Mg₂CaF₆ (C2/m, no. 12) / r²SCAN / volume per atom 13.1 Å^3/atom
ZrTiZn2 (P4/mmm) / r²SCAN / volume per atom 16.7 Å^3/atom
Sc3NS3 (Pnma) / HSE / volume per atom 17.6 Å^3/atom
IrLiK₃O₄ (C2/c, no. 15) / r²SCAN / volume per atom 16.3 Å^3/atom
Cu₂TlO₂ (Imma, no. 74) / r²SCAN / volume per atom 15.0 Å^3/atom; vs experiment: volume = 14.99 Å³/atom (diffraction)
Ru₃Si (Fm3̄m, no. 225) / r²SCAN / volume per atom 13.5 Å^3/atom
SnAg₂Se₂S (Cmc2₁, no. 36) / HSE06+D3 / volume per atom 25.4 Å^3/atom
SnMg₂GeP₄ (I4̄, no. 82) / r²SCAN / volume per atom 23.5 Å^3/atom
SnCd₆O₈ (Fm3̄m, no. 225) / r²SCAN / volume per atom 13.7 Å^3/atom
Ba₂TeF₂ (I4/mmm, no. 139) / r²SCAN / volume per atom 26.9 Å^3/atom
CdCaSi₂P₄ (C2, no. 5) / r²SCAN / volume per atom 21.6 Å^3/atom
chalcopyrite MgSiP2 (I-42d) / r2SCANh / volume per atom 20.8 Å^3/atom; vs experiment: volume = 20.65 Å³/atom (diffraction)